Simulation summary

- intermetallic Mn<sub>3</sub>Sn (No. 194): LAK (remark: doubtful) density of electronic states g(E) within roughly 0.2 eV on either side of the Fermi level 0.649 states/eV per atom, DOS spin polarization near E<sub>F</sub> -33.01 %
- inverse perovskite Ba<sub>3</sub>PbO: revTPSS ΔE<sub>f</sub> -1.4 eV per atom
- magnesium zinc oxide (MgZn<sub>3</sub>O<sub>4</sub>) (No. 8), biaxially strained by +1.5% in the (001) plane: GGA-PBE computed minimum vertical band gap 1.200 eV [experiment: Mg0.25Zn0.75O (alloy, wurtzite, P63mc): band gap 3.8 eV (film, 300 K, optical absorption)]
- zinc-blende InP (No. 216): TPSS bulk modulus B 60 GPa [experiment: bulk modulus 71 GPa (from measured elastic constants)]
- Ni₂AuAlSb₂ (R3m), (0001)-plane biaxial strain: -1.2%: MACE-MPA-0 (machine-learned potential) atomic volume 18 Å^3/atom
- TiO2 (P63/mmc): GGA-PBEsol atomic volume 24 Å^3/atom [experiment: TiO2 (P42/mnm): volume 10.40 Å³/atom (diffraction)]
- Bi2S3, sheet: PBE+D3(BJ) EA 5.3 eV
- Te (C2/m), at 1 GPa: MS2 computed bandgap 0.0 eV [experiment: Te (P3121) at ambient pressure: band gap 0.34 eV (direct)]
- In2GaAs3 (Imm2): MACE-MPA-0 (machine-learned potential) ΔE<sub>f</sub> -0.3 eV per atom
- wurtzite GaSb (No. 186), uniaxial strain ε = -1% along [0001]: MACE-MPA-0+D3(BJ) (machine-learned potential) E<sub>strain</sub> 0.941 meV atom⁻¹, stress along the uniaxial loading direction (positive for tension) -1.068 GPa
- WMoO6 (I4/mmm): GGA-PBEsol lattice parameter a 5.369 Å, c lattice constant 15.22 Å, density 5.689 g/cc, mean distance to the closest neighbouring atom 1.876 Å, shortest W nearest-neighbour distance 1.856 Å, first-shell W bond distance (max.) 1.924 Å
- anti-CdI2-type Ag<sub>2</sub>F: PET-MAD-S 1.6 (machine-learned potential) atomic volume 15 Å^3/atom [experiment: volume 14.56 Å³/atom (diffraction)]
- 2H-SiGe: r²SCAN density 3.929 g/cc, mean distance to the closest neighbouring atom 2.396 Å, lattice parameter a 3.903 Å, c lattice constant 6.453 Å, ⟨d⟩ from the Si site to its 4 NNs 2.400 Å
- intermetallic Fe<sub>4</sub>Co<sub>3</sub>Pt (No. 65), uniaxial strain ε = -1% along [010]: GGA-PBE first-shell Co bond distance (max.) 2.494 Å, average Poisson strain 0.457 %
- cesium iron gallium sulfide (Cs<sub>2</sub>FeGaS<sub>4</sub>) (No. 5), biaxially strained by +1.5% in the (001) plane: WC magnetic moment per atom 0.0 μB/atom
- rock-salt YAs (Fm-3m): GGA-PBEsol density of electronic states g(E) within roughly 0.2 eV on either side of the Fermi level 0.118 states/eV per atom, G<sub>Hill</sub> 53.85 GPa, aggregate Young's modulus Y (VRH) 132.7 GPa, single-crystal elastic constant C11 200.3 GPa, single-crystal elastic constant C12 23.94 GPa, single-crystal elastic constant C44 38.26 GPa